First-principles data

Task: estimate the PBE result for Zr₆AlSb (C2/m) (+2% (001) biaxial strain).
Answer: density of states within about 0.2 eV of the Fermi level 1.067 states/eV per atom

Q: What does SevenNet-l3i5 (machine-learned potential) give for SrNbO3 (P4/mbm)?
A: The formation energy is -2.8 eV/atom.

Q: What does r2SCAN give for Mo₂F₅ (C2/c) (remark: not the ground state; doubtful)?
A: The hole mass (harmonic mean over directions) is 2.085 m_e.

Task: estimate the PET-OMAD-S (machine-learned potential) result for Sc3Ge2Cl (P-3m1).
Answer: volume 20 Å³/atom

Q: What does HSE06 give for BaSrTi2O6 (Amm2)?
A: The calculated smallest direct gap is 3.792 eV.
Experimentally, BaSrTi2O6 (alloy, Pm-3m) has a smallest direct gap of 3.96 eV (film, optical transmittance).

Q: What does r2SCAN+D3(BJ) give for GaAlNP (Pm) (remark: doubtful: it includes the strain energy of another functional's geometry)?
A: The formation energy is -0.6 eV/atom.

Q: What does PBEsol give for Fe2Ga (Cmmm) (at 9 GPa)?
A: The lattice constant a is 3.978 Å, the lattice constant b is 6.899 Å, the lattice constant c is 2.466 Å, the density is 8.904 g/cm³, the mean distance to the nearest neighbour is 2.353 Å and the shortest distance from Ga to its first shell of neighbours is 2.466 Å.

Task: estimate the SevenNet-0 (machine-learned potential) result for ordered Ge₀.₂₅Si₀.₇₅O₂ (C2/m) (-0.8% (001) biaxial strain).
Answer: lowest optical phonon at the zone centre (negative if imaginary) 225.5 cm⁻¹

Task: estimate the PBE0 result for MgMnSeTe (Pmm2).
Answer: calculated band gap 3.3 eV

Q: What does AM05 give for Ca₃BiCl₃ (Pm3̄m)?
A: The mean electron effective mass is 0.43 m_e.

Q: What does PBEsol give for ordered Hg₀.₅Zn₀.₅S (P3m1) (+1% (101̄0) biaxial strain)?
A: The volume is 22 Å³/atom.

Task: estimate the SevenNet-0 (machine-learned potential) result for MgCuO₂ (P3m1).
Answer: lowest optical phonon at the zone centre (negative if imaginary) 50.15 cm⁻¹

Task: estimate the PET-MAD-S 1.6 (machine-learned potential) result for ScAuGa (P6₃mc) (+0.8% (0001) biaxial strain).
Answer: volume 19 Å³/atom

Task: estimate the PET-OMat-S (machine-learned potential) result for NiAs-type NiTe (P6₃/mmc).
Answer: volume 18 Å³/atom
In the lab, it shows a volume of 18.15 Å³/atom (diffraction).

Task: estimate the LDA result for PbCrO₃ (Pm3̄m) (remark: not the ground state).
Answer: volume 11 Å³/atom

Task: estimate the PBE result for VWN₂ (Imm2) ([001] axis strained uniaxially by +2.4%).
Answer: longest distance from V to its first shell of neighbours 2.147 Å and mean transverse strain -0.441 %

Q: What does PBEsol+D3(BJ) give for BaI₂ (P3̄m1)?
A: The volume is 47 Å³/atom.
In the lab, BaI2 (Pnma) shows a volume of 42.18 Å³/atom (diffraction).

Q: What does EAM (force field) give for CsCl-type ZrCu (+0.75% (001) biaxial strain)?
A: The energy relative to the unstrained cell is 0.635 meV/atom and the mean in-plane stress, positive in tension is 0.664 GPa.

Q: What does Stillinger-Weber (force field) give for ordered ZnS₀.₅Se₀.₅ (P3m1) ([112̄0] axis strained uniaxially by -1.5%)?
A: The volume is 21 Å³/atom.

Task: estimate the optB88-vdW result for stannite-type Cu₂CoSiS₄.
Answer: net magnetic moment 0.0 μB/atom

Task: estimate the PBE0@PBE result for CsKMgTe₂ (P4̄m2).
Answer: calculated band gap 2.8 eV

Task: estimate the PBEsol result for ordered Li₂Sn₀.₅Si₀.₅P₂ (Amm2) (pressurized to 6 GPa).
Answer: lattice constant a 9.848 Å, lattice constant b 3.111 Å, lattice constant c 10.54 Å, density 3.071 g/cm³, mean distance to the nearest neighbour 2.339 Å and shortest distance from Li to its first shell of neighbours 2.307 Å

Q: What does PET-OMAD-S (machine-learned potential) give for Mg2CdAsCl3 (P4/mmm)?
A: The formation energy is -1.1 eV/atom.

Task: estimate the rev-vdW-DF2 result for PdSeS (Pca21) (remark: doubtful).
Answer: density of states within about 0.4 eV of the Fermi level 0.198 states/eV per atom

Task: estimate the LDA result for HfMoZrWO8 (P2) (remark: doubtful: it includes the strain energy of another functional's geometry).
Answer: formation energy -2.8 eV/atom

Q: What does revPBE give for a sheet of Pt3Te2 (-1% biaxial strain in its plane)?
A: The calculated band gap is 0.0 eV.

Task: estimate the r2SCAN result for InPO₄ (Pnma) ([010] axis strained uniaxially by -2.4%).
Answer: calculated band gap 3.8 eV
Experiment gives unstrained InPO4 (orthorhombic, Cmcm) a band gap of 4.5 eV.

Task: estimate the HSE06@PBE result for Zn₂HfSnO₆ (R3) (+0.8% (101̄0) biaxial strain).
Answer: calculated smallest direct gap 4.215 eV

Q: What does PBEsol give for MgLa₂S₄ (Fd3̄m) (pressurized to 1.5 GPa)?
A: The volume is 27 Å³/atom.

Task: estimate the PBEsol+D3 result for CaCdBr4 (C2/m).
Answer: bulk modulus 28 GPa

Q: What does LAK give for hcp Pt (P6₃/mmc) (+4.5% biaxial strain in (0001), no Poisson relaxation)?
A: The density of states within about 0.2 eV of the Fermi level is 2.236 states/eV per atom, the mean Fermi velocity is 3.122 10⁵ m/s, the energy relative to the unstrained cell is 86.02 meV/atom and the mean in-plane stress, positive in tension is 16.35 GPa.

Q: What does r2SCAN give for hexagonal close-packed Os?
A: The lattice constant a is 2.740 Å, the lattice constant c is 4.321 Å, the density is 22.49 g/cm³, the mean distance to the nearest neighbour is 2.678 Å, the shortest distance from Os to its first shell of neighbours is 2.678 Å and the longest distance from Os to its first shell of neighbours is 2.740 Å.
In experiments on it, a = 2.734, c = 4.32 Å (hcp) and the density is 22.5 g/cm³ (at STP).